First-principles data

monoclinic WMoSi₄ (C2/m) by GGA-PBE → electronic density of states near the Fermi level (within about 0.2 eV) 0.087 states/eV per atom
trigonal AlBN₂ (P3m1), (112̄0) surface, 5.7 Å thick film by PET-OMAD-S (machine-learned potential) → surface energy per unit area 0.79 J/m²
trigonal ScCuS₂ (P3m1), (112̄0) surface, 7.4 Å thick film by HSEsol → theoretical direct band gap 2.455 eV; vs observed: bulk ScCuS2 (P3m1): smallest direct gap 2.3 eV (optical absorption)
tetragonal ZrGeO₄ (I4₁/a), (001) surface, 10.5 Å thick film by LDA → CBM depth below vacuum 4.09 eV
Hf3TiSe8 (P2/m), As substituting for Se (site 3 of 4), 1 in 16 by SevenNet-l3i5 (machine-learned potential) (remark: doubtful: it includes the strain energy of another functional's geometry) → ΔE_sub 1.89 eV
trigonal TaWS₂Se₂ (P3m1), antimony replacing tantalum (Sb_Ta), 1 in every 4 substituted by PBE+rVV10L → electronic density of states near the Fermi level (within about 0.4 eV) 0.242 states/eV per atom
hcp Pb (P6₃/mmc), (101̄0) surface, 12.0 Å thick film by GGA-PBEsol → surface energy per unit area 0.38 J/m²; vs observed: Pb (Fm-3m): mean surface energy 0.56 J/m² (generally measured just below the melting point)
trigonal Mo₂Se₃Te (P3m1), tantalum replacing molybdenum (Ta_Mo) (next to 6 Se), 12.5% Ta-doped by GGA-PBE → theoretical widest band gap in the vicinity of the Fermi level 0.507 eV, theoretical energy of the lowest unoccupied state relative to the highest occupied state 0.000 eV; vs observed: Mo2Se3Te (alloy, P63/mmc): optical gap 1.42 eV (1 layer, photoluminescence peak)
WMoS4 (Pmmn), sheet, 2 layers by rev-vdW-DF2 → VBM depth below vacuum 5.64 eV
trigonal CuZnS₂ (P3m1), with +2% equibiaxial strain applied parallel to (0001) by GGA-PBE → electronic density of states near the Fermi level (within about 0.4 eV) 0.520 states/eV per atom
TaSiC2 (P3m1), (11-20) surface, 4.8 Å film by LDA (remark: doubtful: it includes the strain energy of another functional's geometry) → surface energy per unit area 2.35 J/m²
Co₂ZrGa Heusler alloy, (110) surface, 6.3 Å thick film by r²SCAN (remark: doubtful: it includes the strain energy of another functional's geometry) → surface energy per unit area 2.05 J/m²
PbSe, (110)-oriented film, ~9 Å thick, outermost Pb replaced by Sn by LDA → VBM depth below vacuum 5.13 eV
ZrMo2O8 (P-3m1), sheet, 1 layer by PBE0@PBE → theoretical direct band gap 5.840 eV
SnSb2S2Te2 (R-3m), (10-11) surface, 3.5 Å film by r²SCAN → surface energy per unit area 0.34 J/m²
orthorhombic Sr₂CuO₃ (Immm) by optB86b-vdW (remark: doubtful: it includes the strain energy of another functional's geometry) → enthalpy of formation -2.33 eV per atom